PbSrTi₂O₆ (Fm3̄m) | PBE (remark: doubtful: it includes the strain energy of another functional's geometry) | E_f -2.70 eV atom⁻¹
Fe₃CoPt₄ (C2/m), uniaxially strained by -0.5% along [001] | PBEsol | D(E) averaged from about 0.2 eV below to about 0.2 eV above EF 0.658 states/eV per atom | spin polarization near the Fermi level -39.97 % | maximum site-projected spin moment 3.054 Bohr magnetons
HfSiN₂O (Cc) | LDA | electron band mass 0.54 m_0
Sr₂CuO₂I₂, isolated sheet, isotropic in-plane strain of +0.5% | PBE+D3(BJ) | workfunction 5.97 eV
M'-YTaO₄, (100) plane strained biaxially by -3% | PBEsol | lattice parameter a 5.200 angstrom | cell parameter along the b axis 5.259 angstrom | c lattice constant 5.128 angstrom | ρ 7.949 g/cc | mean NN distance 1.969 angstrom | shortest O–neighbor distance in the first coordination shell 1.874 angstrom [experimental value: YTaO4 (M' monoclinic, P2/c): density = 7.55 g/cm³ (lightly doped phosphor); YTaO4 (P2/c): a = 5.109, c = 5.296 Å (powder, synchrotron X-ray diffraction, on the paper's own axes)]
NiPS₃ (C2/m) | PET-OMat-S+D3(BJ) (machine-learned potential) | mean atomic volume 17.8 Å³ per atom
KCuH2O2 (C2) | r2SCAN | electron band mass 0.88 m_0
In₂Al₂NAs₃ (Pm), uniaxially strained by +1.2% along [100] | LDA | D(E) averaged from about 0.2 eV below to about 0.2 eV above EF 0.085 states/eV per atom | strain energy Es 0.542 meV atom⁻¹ | uniaxial stress (+ tensile, − compressive) 0.730 GPa
H₁₂CuSnN₂O₆ (P1̄) | r2SCAN+D3(BJ) (remark: doubtful) | electron band mass 3.58 m_0
HfZrTi₂Si₄ (Pmmm), pressure: 5 GPa | PBEsol | mean atomic volume 15.2 Å³ per atom
B2Al2P3As (Amm2) | r2SCAN (remark: doubtful: it includes the strain energy of another functional's geometry) | E_f -0.28 eV atom⁻¹
Pb₂SiC (Pmm2) | rev-vdW-DF2 | D(E) averaged from about 0.2 eV below to about 0.2 eV above EF 0.347 states/eV per atom | mean Fermi speed 8.412 10⁵ m/s
IrSi (P213) | WC | mean atomic volume 13.3 Å³ per atom [experimental value: IrSi (Pnma): volume = 13.99 Å³/atom (diffraction)]
rock-salt HfN (Fm-3m) | LDA | incompressibility 310 GPa [experimental value: bulk modulus = 306 GPa (rock salt, from single-crystal elastic constants)]
ScGe₂SbTe₅ (P3m1) | r2SCAN | hole effective mass (harmonic mean over directions) 0.116 m_0
Ti (Im-3m) | optB88-vdW | D(E) averaged from about 0.2 eV below to about 0.2 eV above EF 2.240 states/eV per atom | mean Fermi speed 3.043 10⁵ m/s | maximum site-projected spin moment 0.000 Bohr magnetons
Zr₃SiO₈ (Pmm2) | PBEsol | E_f -3.16 eV atom⁻¹
Mg3CdO4 (Pm-3m) | rev-vdW-DF2 | theoretical Eg 1.20 eV
Cs₂Sn₂Cl₃Br₃ (Pmm2), (001) plane strained biaxially by -2.4% | r2SCAN | longest Br bond length in the first coordination shell 3.086 angstrom | strain component in the direction normal to (001) 2.276 %
YAl₂ (Fd3̄m) | revPBE | D(E) averaged from about 0.2 eV below to about 0.2 eV above EF 0.587 states/eV per atom
ordered AlP₀.₅As₀.₅ (P3m1) | r2SCAN+D3(BJ) | theoretical minimum vertical band gap 2.504 eV
CoNiCu (I4mm) | EAM (force field) | mean atomic volume 11.3 Å³ per atom
InOBr (Pmmn) | PBE+D3(BJ) (remark: without LO-TO splitting) | top zone-centre optical mode 599 cm^-1
Ge3Si (C2/m), +1.6% biaxial strain in the (100) plane, other dimensions held | PBEsol (remark: without LO-TO splitting) | top zone-centre optical mode 430 cm^-1